Computed values

At the rSCAN level, a (10-10) film of Nb2C (about 8 Å thick, with W for the outermost Nb) shows a mean density of states in a window of roughly ±0.2 eV centred on EF of 0.660 states/eV per atom.
According to MACE-MPA-0 (machine-learned potential), SnSi7 (#215) has an aggregate shear-wave velocity VS of 3.666 km s⁻¹ and a θD from the mean sound velocity of 433.1 K.
According to r2SCAN, Nb_Ti in Ta3TiC4 (#221) (1 in 4) (remark: doubtful) has a mean density of states in a window of roughly ±0.4 eV centred on EF of 0.325 states/eV per atom.
According to PBEsol, neutral Si_Pb in PbSi2C3 (#186) (36-atom cell) has a mean outward NN displacement Δr around the defect of -0.271 angstrom and a largest host-atom relaxation distance of 0.324 angstrom.
At the PBE level, a MnP-type PdSi(010) slab (3.5 Å film) shows an electron work function of 4.58 eV.
At the PBEsol level, Sr4Bi2O (I4/mmm) (remark: doubtful: it includes the strain energy of another functional's geometry) shows a heat of formation of -1.64 eV/atom.
According to r2SCAN, C substituting for N (site 2 of 8) in GeSi2N4 (Pm) (12.5% C) (remark: doubtful) has a total spin magnetic moment of the cell of 0.111 Bohr magnetons and a max. atomic spin moment ms of 0.053 Bohr magnetons.
According to LDA, Na3As-type Na3Sb has an atomic volume of 27.4 Å³ per atom. When it is measured, the volume is 29.48 Å³/atom (diffraction).
At the PET-OMat-S (machine-learned potential) level, a Ti2HfCN2(010) slab (#71) (8.9 Å film) shows a surface formation energy of 1.12 J/m^2.
According to PET-OMat-S (machine-learned potential), neutral Vac_Al (site 3 of 5) in WMoAl10 (#149) (36-atom cell, from the pure elements) has an E_form of 1.51 eV.
According to PBEsol, Tl_Pb in a sheet of PbI2 (1 in 12) has a valence band maximum below the vacuum level of 5.84 eV.
According to PBEsol, P_O (next to 2 Ti) in macedonite (PbTiO3) (under +2% of biaxial strain in the (001) plane, 16.7% P) has a computed largest energy gap near the Fermi level of 0.637 eV and a computed highest occupied to lowest unoccupied eigenvalue gap of 0.000 eV.
According to SCC-DFTB (tight binding), a hcp Ag(0001) slab (4.7 Å film) has a mean density of states in a window of roughly ±0.2 eV centred on EF of 0.346 states/eV per atom.
At the LDA level, the (010) surface of CdZnO2 (Pmc21) (12.0 Å film) shows an electron affinity χ of 5.56 eV.
At the PBEsol level, Sn substituting for Sb in LiSbS2 (C2/c) (under +0.5% of biaxial strain in the (100) plane ({112} on the underlying tetragonal axes), 12.5% Sn) shows an a of 7.564 angstrom, a b-axis lattice constant of 7.634 angstrom, a cell length c of 6.627 angstrom, a mean dopant–neighbour distance over the 6 closest atoms of 2.737 angstrom and a relative change in volume per atom of -0.393 %.
At the PET-OMat-S (machine-learned potential) level, chalcopyrite CuGaSe2 shows an atomic volume of 22.6 Å³ per atom. Experiment gives it a volume of 21.76 Å³/atom (293 K, diffraction).
According to PBE, the (100) surface of ZnCl2 (Pna21) (12.8 Å film) has an electron affinity χ of 3.82 eV.
At the PBE level, an AuInSn2(110) slab (#123) (7.3 Å film) (remark: doubtful) shows a mean density of states in a window of roughly ±0.2 eV centred on EF of 0.510 states/eV per atom.
According to WC, Zn3AlGaO6 (Pm) (remark: doubtful: it includes the strain energy of another functional's geometry) has an E_mix (ref. Zn3Ga2O6 and Zn3Al2O6, both R3m) of -0.095 meV/atom.
At the r2SCAN level, AlB2-type HfB2 (P6/mmm) shows an a of 3.134 angstrom, a cell length c of 3.476 angstrom, a density of 11.24 g/cm³, an average distance from each atom to its closest neighbor of 2.043 angstrom and a shortest interatomic distance of 1.810 angstrom. As measured, it has a = 3.142, c = 3.475 Å (C32, B-rich) and a density of 11.2 g/cm³ (AlB2 type, X-ray density).
According to rVV10, an atomically thin sheet of CdI2-type MgI2 (#164) (2 layers) has an electron affinity χ of 3.03 eV.
According to PBEsol, a LiAgCl2(11-20) slab (#166) (5.6 Å film) has a valence band maximum below the vacuum level of 5.33 eV.
According to GFN1-xTB (tight binding), zincblende BAs has a longitudinal wave velocity of the polycrystalline aggregate of 7.778 km s⁻¹, an aggregate shear-wave velocity VS of 4.862 km s⁻¹ and a θD from the mean sound velocity of 677.2 K. As measured, BAs (F-43m) has a Debye temperature of 668 K (single crystal, calorimetric, low-temperature heat capacity).
At the PBE level, In (#229) shows an a of 3.816 angstrom, a density of 6.861 g/cm³, an average distance from each atom to its closest neighbor of 3.305 angstrom and an average distance d_avg from In to the 8 nearest atoms of 3.305 angstrom. Experimentally, In (distorted fcc, I4/mmm) has a density of 7.3 g/cm³.